First-principles data

According to HSE06+D3(BJ), C₃₆H₂₂Br₃N₁₀ (#2) has a volume of 12.0 Å³/atom. In experiments on it, the volume is 12.88 Å³/atom (293 K, diffraction).

According to BEEF-vdW, La₈As₂Te₄SeS (#12) has a volume of 31.6 Å³/atom.

According to DFT-PBEsol, MgZnPb4Sn2Se4S4 (Pm) has a volume of 24.5 Å³/atom.

At the rev-vdW-DF2 level, AlIn₃Br₁₂ (#5) ((100) plane strained biaxially by +1.6%) shows a volume of 31.1 Å³/atom.

According to DFT-PBEsol, Ga2ScAlO6 (C2/m) has a volume of 10.1 Å³/atom.

At the DFT (r2SCAN) level, Mg₃MoN₄ (#31) ((010) plane strained biaxially by -0.75%) shows a volume of 12.6 Å³/atom.

According to PET-OMat-S+D3(BJ) (machine-learned potential), GeH₃Cl (#36) ((001) plane strained biaxially by +1%) has a volume of 16.1 Å³/atom.

At the DFT-PBEsol level, CeIr₃B (#221) ((001) plane strained biaxially by -2.4%) shows a volume of 14.6 Å³/atom.

At the DFT (r2SCAN) level, La₄Zn₄InGa₃ (#6) shows a volume of 23.3 Å³/atom.

At the DFT-PBEsol level, Cd₃HgTe₄ (#42) shows a volume of 34.3 Å³/atom.

At the DFT (r2SCAN) level, Ti₃VN₄ (#65) ((001) plane strained biaxially by -2.25%) shows a volume of 9.0 Å³/atom.

According to DFT-PBEsol, LaMnGe (#129) (+2% uniaxial deformation along [001]) has a volume of 20.6 Å³/atom.